NaY₂ScAl₂Hf₂O₁₂ (space group No. 122) | r²SCAN | atomic volume: 12.4 Å^3/atom
Ti₄Al₂C₃ (space group No. 164) | r²SCAN | atomic volume: 12.7 Å^3/atom
La₄Si₄O₁₃ (space group No. 2) | r²SCAN | atomic volume: 13.9 Å^3/atom
PtTiS4 (space group P-3m1) | r2SCAN+rVV10 | atomic volume: 19.3 Å^3/atom
Ni₃Ge₂Sb (space group No. 63) | r²SCAN | atomic volume: 14.9 Å^3/atom
TlSmMo₂O₈ (space group No. 60) | r2SCAN+rVV10 | atomic volume: 15.8 Å^3/atom
SnGeTe₂ (space group No. 6) | r2SCAN+rVV10 | atomic volume: 30.1 Å^3/atom
Rb4LiSn2VO7 (space group R3m) | r2SCAN+rVV10 | atomic volume: 20.9 Å^3/atom
hcp Cd, treated as non-magnetic | r²SCAN | atomic volume: 22.1 Å^3/atom [measured: Cd (P63/mmc): volume 21.59 Å³/atom (diffraction)]
Mg₁₅ZnS₁₆ (space group No. 217) | r²SCAN | atomic volume: 22.5 Å^3/atom
Li₂Sr₃B₂₆ (space group No. 55) | r²SCAN | atomic volume: 9.8 Å^3/atom
TaAsO₄ (space group No. 14) | r²SCAN | atomic volume: 13.5 Å^3/atom
RuO₄ (space group No. 15) | r²SCAN | atomic volume: 15.6 Å^3/atom
AlSb (space group No. 223) | r2SCAN+rVV10 | atomic volume: 36.4 Å^3/atom [measured: AlSb (F-43m): volume 28.86 Å³/atom (diffraction)]
Bi₃Rh₃O₁₁ (space group No. 201) | r²SCAN | atomic volume: 11.9 Å^3/atom
LiY2SbO6 (space group P21/c) | r²SCAN | atomic volume: 11.8 Å^3/atom
beta-PbO | r2SCAN+rVV10 | atomic volume: 19.2 Å^3/atom [measured: volume 19.22 Å³/atom (diffraction)]
Na₂TiO₃ (space group No. 36) | r²SCAN | atomic volume: 14.4 Å^3/atom
BPH (space group Cm) | r²SCAN | atomic volume: 11.3 Å^3/atom
NaMo₆Sb₂ (space group No. 139) | r²SCAN | atomic volume: 18.4 Å^3/atom
BaLa₃Cu₂N₄ (space group No. 38) | r²SCAN | atomic volume: 18.3 Å^3/atom
BiTi₆S₁₃Cl (space group No. 143) | HSE06+D3 | atomic volume: 19.2 Å^3/atom
CuC₂NH₂Br (space group No. 2) | r2SCAN+D4 | atomic volume: 13.4 Å^3/atom [measured: volume 13.89 Å³/atom (120 K, diffraction)]
NaZr₂CH₂ (space group No. 164) | r2SCAN+rVV10 | atomic volume: 13.9 Å^3/atom
FeAl8Mo7O24 (space group Pm) | r2SCAN+U | atomic volume: 11.9 Å^3/atom
GeAs (space group Cmce) | r²SCAN | atomic volume: 28.5 Å^3/atom
Ca₃Y₂S₆ (space group No. 12) | r²SCAN | atomic volume: 24.4 Å^3/atom
Cu5CdSi8O20(OH)4 (space group P-1) | r2SCAN+U+rVV10 | atomic volume: 10.9 Å^3/atom
Ba₂CuTaNb₂O₁₀ (space group No. 123) | r²SCAN | atomic volume: 15.9 Å^3/atom
PrSmAl₂O₆ (space group No. 155) | r²SCAN | atomic volume: 10.6 Å^3/atom
Mg₂GeO₄ (space group No. 91) | HSE | atomic volume: 10.3 Å^3/atom [measured: Mg2GeO4 (Fd-3m): volume 10.01 Å³/atom (diffraction)]
TiNiB₂ (space group No. 63) | r²SCAN | atomic volume: 9.1 Å^3/atom